First-principles data

crystal & space group & system & functional & remark & result & experiment \\
\hline
baddeleyite-type HfO2 & - & - & r2SCAN0 & - & ΔEf -3.9 eV per atom & formation enthalpy = -1145 kJ/mol (monoclinic) \\
rock-salt BaSe & #225 & geometry optimized at the r²SCAN+rVV10 level & HSE06, changed by as much as spin-orbit coupling changes the semilocal one & - & calculated band-gap energy 2.7 eV & band gap = 3.7 eV \\
B2 TiNi & Pm-3m & - & revTPSS & - & net spin moment 0.0 μ_B/atom & - \\
InSmBa2Te5 & #36 & geometry optimized at the r²SCAN+rVV10 level & TASK & 4f levels left out & calculated smallest direct band-gap energy Eg,dir 1.46 eV & - \\
dolomite (CaMgC2O6) & - & - & PET-OMATPES (a learned potential that was trained on r2SCAN), at its own relaxed structure and not DFT's & - & ΔEf -2.3 eV per atom & formation enthalpy = -2330 kJ/mol (298.15 K, Holland-Powell assessment of calorimetry and phase equilibria) \\
AlGdO3 perovskite & - & - & HSE06 hybrid DFT & of the electrons alone, at long wavelengths & optical index n 1.98; birefringence 0.0270 & - \\
Ag2WO4 & Pnn2 & - & r2SCANh & - & calculated band-gap energy 3.0 eV & optical gap = 3.22 eV (at an unstated temperature, on a commercial sample) \\
B20 CoSi & P213 & - & AM05 & - & elastic stiffness coefficient c33 423 GPa; elastic stiffness coefficient c44 134 GPa; elastic stiffness coefficient c66 134 GPa & C44 = 115.9 GPa (single crystal, 300 K) \\
B31 NiSi & - & - & r2SCAN meta-GGA & - & lattice parameter a 5.105 angstrom; b-axis lattice constant 3.353 angstrom; cell length c 5.559 angstrom & a = 5.173, b = 3.338, c = 5.605 Å (diffraction, on the paper's own axes) \\
BiTl2P2S7 & #15 & geometry optimized at the r²SCAN+rVV10 level & an optimally tuned hybrid with spin-orbit coupling & - & calculated smallest direct band-gap energy Eg,dir 2.70 eV & - \\
CuLaOS & #129 & - & RPBE & - & lattice parameter a 4.037 angstrom; cell length c 8.687 angstrom & a = 3.996, c = 8.517 Å (powder, X-ray diffraction) \\
SnZnCu2S4 & #82 & at the r2SCAN geometry & PBE0 & - & calculated smallest direct band-gap energy Eg,dir 1.96 eV & - \\
ordered chalcopyrite SnZnP2 & - & - & r2SCAN+D3 & the highest of several in any direction & Γ-point LO phonon wavenumber 366 cm^-1 & - \\
LiCsSO4 & #62 & - & optB86b-vdW & - & lattice parameter a 8.561 angstrom; b-axis lattice constant 5.460 angstrom; cell length c 9.601 angstrom & a = 8.82, b = 5.456, c = 9.456 Å (diffraction, on the paper's own axes) \\
perovskite KNiF3 & Pm-3m & - & HSE06 hybrid DFT & - & average volume per atom 13 Å³/atom & - \\
marcasite-type RuSb2 & - & - & DFT (PBE) & - & ΔEf -0.2 eV per atom & formation enthalpy = -50.4 kJ/mol, or -0.174 eV per atom (give or take 0.016, by direct synthesis calorimetry) \\
RhSb3 & #204 & - & OFR2 & - & lattice parameter a 9.252 angstrom & a = 9.232 Å (skutterudite, 298 K) \\
FeBr2 & P-3m1 & - & revPBE & it relaxed far from the starting structure & spin contribution to the Fe magnetic moment 3.52 Bohr magnetons & ordered moment = 4.4 μB (hexagonal, for Fe, neutron diffraction) \\
Ti3SiC2 & #194 & - & PBE+D3 & - & net spin moment 0.0 μ_B/atom & - \\
zinc-blende CdTe & #216 & - & B3LYP & - & G_iso 14.9 GPa; orientation-averaged Young's modulus 39.0 GPa; aggregate Poisson's ratio 0.309; elastic stiffness coefficient c11 46.6 GPa; elastic stiffness coefficient c12 27.9 GPa; elastic stiffness coefficient c13 27.9 GPa & shear modulus = 14.2 GPa, Young's modulus = 35.9 GPa (ceramic, 298 K, hot pressed), Poisson's ratio = 0.41 (zincblende), C11 = 53.5 GPa (300 K), C12 = 36.8 GPa (298 K) \\
CuB2O4 & I-42d & - & BLYP & - & average volume per atom 9 Å³/atom & volume = 8.82 Å³/atom (diffraction) \\
cubic ZnKF3 & - & - & DFT-LDA & - & low-frequency dielectric constant 9 & static permittivity = 8.85 \\
baghdadite (ZrCa3Si2O9) & - & - & r2SCAN+D3 & - & lattice parameter a 7.351 angstrom; b-axis lattice constant 10.137 angstrom; cell length c 10.388 angstrom; β 91.06 degrees & - \\
rock-salt PdH & - & - & OFR2 & - & ΔEf -0.1 eV per atom & - \\
sulvanite-type NbCu3S4 & - & at the r2SCAN geometry & an optimally tuned hybrid with spin-orbit coupling & - & calculated smallest direct band-gap energy Eg,dir 3.40 eV & - \\
A15 PbNb3 & - & - & revTPSS & - & net spin moment 0.0 μ_B/atom & - \\
rock-salt ZrC & - & - & r2SCAN+D4 & - & lattice parameter a 4.704 angstrom & a = 4.68 Å (fcc) \\
Tl3PS4 & #62 & geometry optimized at the r²SCAN+rVV10 level & DD-RSH-CAM with spin-orbit coupling & - & calculated smallest direct band-gap energy Eg,dir 2.73 eV & band gap = 2.2 eV (from P K emission and absorption edges, error 0.3 eV, X-ray emission and absorption) \\
spinel Cr2MnS4 & - & - & optB88-vdW & - & net spin moment 0.1 μ_B/atom & saturation moment per atom = 0.1857 μB (powder, 4.2 K, magnetisation) \\
Bi4Pb7Se13 & #12 & - & rev-vdW-DF2 & - & average volume per atom 30 Å³/atom & volume = 28.80 Å³/atom (300 K, diffraction) \\
Cu2ZnGeSe4 & I-4 & - & r2SCAN-L & - & average volume per atom 22 Å³/atom & Cu2ZnGeSe4 (I-42m): volume = 21.73 Å³/atom (diffraction) \\
perovskite YTiO3 & Pnma & - & vdW-DF3-opt2 & without LO-TO splitting & ω_max(Γ) 536 cm^-1 & highest zone-centre phonon = 650 cm⁻¹ (single crystal, 80 K, polarized Raman scattering) \\